| Formula | Space group | Case | Functional | Remark | Result | experiment |
|---|---|---|---|---|---|---|
| SiGe | R-3m | +1% uniaxial strain along [11-20] | HSE06@PBE | - | calculated bandgap energy 0.85 eV | Si0.5Ge0.5 (alloy, amorphous): optical gap = 1.43 eV (film, hydrogenated a-Si,Ge:H, about 50 at.% Ge, magnetron sputtered, Tauc plot) |
| ScAgC2 | P4/nmm | - | PW91 | - | electronic density of states near the Fermi level (within about 0.2 eV) 0.222 states/eV per atom | - |
| Sn2In2AuSb | R3m, rhombohedral | +2.4% biaxial strain parallel to (0001) | GGA-PBEsol | doubtful | E_strained − E_unstrained 4.600 meV per atom | - |
| Ti2CN | Cmmm, orthorhombic | +3.6% shear, axes [001] and [100] | GFN1-xTB (tight binding) | - | E_strained − E_unstrained 5.044 meV per atom; shear stress 4.693 GPa | - |
| ReMoW2S8 | P-6m2, hexagonal | +4.5% shear, axes [1-100] and [11-20] | rev-vdW-DF2 | - | electronic density of states near the Fermi level (within about 0.4 eV) 0.296 states/eV per atom; E_strained − E_unstrained 8.168 meV per atom; shear stress 3.196 GPa | - |
| Zn6SSe5 | Cm | - | HSE06@PBE | - | calculated lowest direct band-gap energy E_dir 2.387 eV | - |
| ordered Mg0.25Cd0.25Zn0.5O | Cm, monoclinic | - | GGA-PBEsol | - | E_f -1.65 eV/atom | - |
| PdZrS4 | P2/m, monoclinic | +1.2% biaxial strain parallel to (100) | rVV10 | without LO-TO splitting | highest-frequency Γ mode without LO–TO splitting 316 cm-1 | - |
| WHfN | Cm, monoclinic | +1.12% shear, axes [100] and [001] | GGA-PBE | - | avg. NN distance rNN 2.131 Å; smallest first-neighbour distance of tungsten 2.095 Å; longest center-to-vertex distance in the W coordination polyhedron 2.205 Å | - |
| Sn2CdZnPbS5 | I4mm, tetragonal | - | PET-OMAD-S (machine-learned potential) | - | E_f -0.48 eV/atom | - |
| brookite TiO2 | Pbca, orthorhombic | ε_[010] = -1.5%, uniaxial | GGA-PBE | - | reciprocal of the direction-averaged inverse hole effective mass 1.575 m_0; E_strained − E_unstrained 1.452 meV per atom; uniaxial tensile stress (negative in compression) -2.608 GPa | unstrained TiO2 (anatase, I41/amd): hole mass = 0.8 m_e |
| cubic perovskite CoSrO3 | - | - | GGA-PBEsol | - | atomic volume 10.7 A^3/atom | volume = 11.23 Å³/atom (diffraction) |
| ordered Zr0.5Ti0.5H | Pmmm, orthorhombic | +2% biaxial strain parallel to (010) | GGA-PBEsol | - | atomic volume 11.5 A^3/atom | - |
| Pb2GeSn | P3m1 | at 2 GPa | LDA | - | atomic volume 32.5 A^3/atom | - |
| VLaO3 | Imma, orthorhombic | - | SevenNet-l3i5 (machine-learned potential) | - | atomic volume 12.6 A^3/atom | VLaO3 (Pnma): volume = 12.11 Å³/atom (diffraction) |
| Al2CuCo | R3m, rhombohedral | - | GGA-PBE | doubtful | average band velocity magnitude at EF 3.204 10⁵ m/s; largest local magnetic moment (spin contribution) 1.030 μB | - |
| TiSnSr2O6 | Fm-3m, cubic | under an applied pressure of 5 GPa | PET-OMat-S (machine-learned potential) | - | atomic volume 12.7 A^3/atom | - |
| LaCoO3 | Imma | no spin | LDA (VWN) | doubtful: it includes the strain energy of another functional's geometry | ΔE vs. the FM-initialized calculation -15.56 meV per Co atom | - |
| PbSiCSn | P3m1, trigonal | - | rev-vdW-DF2 | - | lattice parameter a 3.311 Å; c lattice constant 17.61 Å; density 7.273 g cm⁻³; avg. NN distance rNN 2.389 Å | - |
| Ru3NbTi2 | P4/mmm, tetragonal | - | GGA-PBEsol | - | atomic volume 14.5 A^3/atom | - |
| Ga2SbPSe6 | - | sheet | HSE06 | doubtful | electron affinity χ 4.23 eV | - |
| Ti2CaPbO6 | Cmcm, orthorhombic | - | revPBE | - | E_f -2.73 eV/atom | - |
| In4La3Cl | I4/mcm, tetragonal | biaxially strained by -4.5% in the (100) plane, cell otherwise fixed | PET-OMat-S (machine-learned potential) | - | E_strained − E_unstrained 52.33 meV per atom; ⟨σ∥⟩ (tension positive) -7.354 GPa | - |
| TaCoAl10 | R-3 | - | LAK | - | electronic density of states near the Fermi level (within about 0.4 eV) 0.318 states/eV per atom | - |
| ReMoSe4 | - | sheet | GGA-PBEsol | - | workfunction 4.31 eV | - |
| ordered Ba0.5Sr0.5TiO3 | Cm, monoclinic | ε_[010] = -1.5%, uniaxial | GGA-PBEsol | - | E_strained − E_unstrained 2.089 meV per atom; uniaxial tensile stress (negative in compression) -3.548 GPa | - |
| TiHfLaKO6 | F-43m, cubic | under an applied pressure of 8 GPa | r²SCAN | - | atomic volume 12.3 A^3/atom | - |
| Ni2TiCoGe4 | Pm, monoclinic | +2% biaxial strain parallel to (100) | GGA-PBEsol | - | lattice strain perpendicular to the (100) planes -2.762 % | - |
| ordered TiS1.5Se0.5 | - | sheet | SevenNet-l3i5 (machine-learned potential) | - | E_f -1.25 eV/atom | - |
| Al3AuHf2 | R-3m, rhombohedral | +1.2% biaxial strain parallel to (11-20) | MACE-MPA-0 (machine-learned potential) | - | atomic volume 17.8 A^3/atom | - |
| perovskite NiKF3 | - | - | GGA-PBE | - | largest local magnetic moment (spin contribution) 1.557 μB | ordered moment = 1.9 μB (perovskite, for Ni, neutron diffraction) |
| Cs2GeCl3I3 | R3m, rhombohedral | ε_[0001] = +0.75%, uniaxial | r²SCAN | - | calculated bandgap energy 0.48 eV | - |